First-principles data

compound  space group  system  theory  calculated band gap [eV]  experimental value
orthorhombic Ce2 Cl5 O2  Cmmm  (010) in-plane biaxial strain of -2.25%, no out-of-plane cell relaxation  HSE  0.00  -
orthorhombic Cd4 S3 Te1  Cmmm  -  SCAN  0.00  -
hexagonal Cl2 I1 Li1  P6_3/mmc  -  evGW@r2SCAN  4.15  -
ZnO2  Pa-3  -1.5% uniaxial strain along [111]  HSE  4.47  ZnO2 (Pa-3): band gap = 4.6 eV (nanostructure, optical absorption)